NaLi$_2$BrI$_2$ in I4/mmm, at 1 GPa by DD-r2SCANH => calculated bandgap energy 6.6 eV
Si3GeO8 in Pmmm by BEEF-vdW => formation enthalpy -2.3 eV per atom
BiAlF$_6$ in R$\bar{3}$ by r2SCAN meta-GGA => frequency of the lowest Γ-point optical mode (negative values denote imaginary frequencies) 122.8 cm^-1
YHfNb$_2$Ge$_2$ in P4mm by r2SCAN meta-GGA => N(E) within ~0.2 eV of E$_F$ 0.655 states/eV per atom, directionally averaged bare plasma frequency 3.576 eV, basal-plane Drude plasma energy ħω_p 3.693 eV, ω$_p$ ∥ c 3.330 eV, direction-averaged ρλ 15.88 10⁻¹⁶ Ω m², in-plane ρλ product 14.74 10⁻¹⁶ Ω m²
LaNbO4 in I41/amd by HSE06 hybrid DFT => calculated lowest direct band-gap energy E$_{dir}$ 5.836 eV [measured: LaNbO4 (C2/c): optical gap = 4.35 eV (from a fit that allows for excitons, at an unstated temperature, by diffuse reflectance, on a powder)]
CaMg$_2$Ag$_2$ in I4/mmm, +2% biaxial strain in the (100) plane by HSE06 hybrid DFT => calculated bandgap energy 0.0 eV
V$_3$Ge$_2$Sn in Imm2 by HSE06 hybrid DFT (remark: doubtful) => maximum local spin moment 2.497 μB
Mg$_2$Zn$_2$Se$_3$Te in Cm by LAK (remark: doubtful: it includes the strain energy of another functional's geometry) => ΔH$_{mix}$ relative to Zn$_4$Se$_3$Te (Cm) and Mg$_4$Se$_3$Te (Cm) 33.01 meV/atom
GaAl$_6$As$_5$P$_2$ in R3m by GGA-PBEsol => mean atomic volume 22 Å³ per atom
KLaTi$_2$O$_6$ in P4/mmm by r2SCAN meta-GGA => mean atomic volume 12 Å³ per atom
KGaSe$_2$ in C2/c by GGA-PBEsol => hole conductivity effective mass (directional harmonic mean) 0.926 mₑ, G$_{Hill}$ 8.49 GPa, Young's modulus (Voigt–Reuss–Hill average) 21.63 GPa, Poisson's ratio (Voigt–Reuss–Hill average) 0.275, longitudinal sound velocity v$_l$ (polycrystalline) 2.685 km/s
La2Au2SbP in P3m1 by AM05 => formation enthalpy -0.9 eV per atom
Ba2WAlO6 in Fm-3m by DFT-LDA => N(E) within ~0.4 eV of E$_F$ 0.419 states/eV per atom
YVS$_4$ in I4$_1$/a by PBE0-1/3+SOC => calculated lowest direct band-gap energy E$_{dir}$ 2.635 eV
AgTl$_2$AlF$_6$ in Fm$\bar{3}$m by r2SCAN meta-GGA => formation enthalpy -2.6 eV per atom
MoAs in P$\bar{6}$m2, -2% uniaxial strain along [0001] by r2SCAN meta-GGA => basal-plane ρ$_e$-ph at room temperature 15.65 μΩ·cm, phonon-limited resistivity along the c axis at room temperature 11.55 μΩ·cm, λ$_{ep}$ 0.251, electronic mean free path ℓ at room temperature 9.128 nm
Li2LaAlO4 in I-42m, +2.4% biaxial strain in the (110) plane, other dimensions held by MACE-MPA-0 (machine-learned potential) => strain energy 9.190 meV/atom, average of the two in-plane principal stresses (tension taken as positive) 4.954 GPa
Al4PAs3 in Pmm2, -3% uniaxial strain along [001] by HSE06 hybrid DFT => calculated bandgap energy 1.9 eV
FeO$_2$ in P4$_2$nm, +1.6% uniaxial strain along [100], other dimensions held by HSE06 hybrid DFT => calculated bandgap energy 1.2 eV
W2CuPd3 in Pmm2 by DFT-LDA => N(E) within ~0.2 eV of E$_F$ 0.564 states/eV per atom
SrMgS2O8 in R-3, on the lattice of BaMgS2O8 by evGW0@r2SCAN => calculated lowest direct band-gap energy E$_{dir}$ 9.244 eV
Y$_3$Sb$_2$Se in C2/m by OFR2 => N(E) within ~0.4 eV of E$_F$ 0.317 states/eV per atom
TaRuRhCu in Pmmm by GGA-PBEsol => formation enthalpy -0.3 eV per atom
Rh2ZnAl in P4/mmm by HSE06 hybrid DFT => calculated bandgap energy 0.0 eV